beta-PbO2 (space group P42/mnm)
functional: WC
average volume per atom: 14.1 A^3/atom
experiment: volume 13.88 Å³/atom (diffraction)

MnP-type IrSi (space group Pnma)
functional: GGA-PBEsol
average volume per atom: 14.0 A^3/atom
experiment: volume 13.99 Å³/atom (diffraction)

Ta2NbN3 (space group P-6), -1.5% biaxial strain in the (0001) plane
functional: PET-OMat-S (machine-learned potential)
average volume per atom: 11.4 A^3/atom

Ba7GaBi2O2 (space group I4/mmm)
functional: MACE-MPA-0 (machine-learned potential)
average volume per atom: 35.9 A^3/atom

Pt2Sn5 (space group R-3m)
functional: GGA-PBEsol
average volume per atom: 23.4 A^3/atom

Pb3Zn2Te5 (space group R-3m)
functional: r²SCAN
average volume per atom: 30.0 A^3/atom

BaPbRhGe2 (space group I4mm)
functional: HSE
average volume per atom: 23.5 A^3/atom

Hg5ZnS2Te4 (space group P3m1), uniaxially strained by -1% along [1-100]
functional: GGA-PBEsol
average volume per atom: 30.2 A^3/atom

Ge2Te5 (space group C2/m)
functional: r²SCAN
average volume per atom: 33.3 A^3/atom

Mg2HfZrN4 (space group P2/m), -1% biaxial strain in the (001) plane
functional: GGA-PBEsol
average volume per atom: 11.0 A^3/atom

Mo2GaC MAX phase (space group P63/mmc)
functional: PET-MAD-S 1.6 (machine-learned potential)
average volume per atom: 13.3 A^3/atom

ordered Mg0.8Zn0.2Se0.2Te0.8 (space group Cm)
functional: GGA-PBEsol
average volume per atom: 30.7 A^3/atom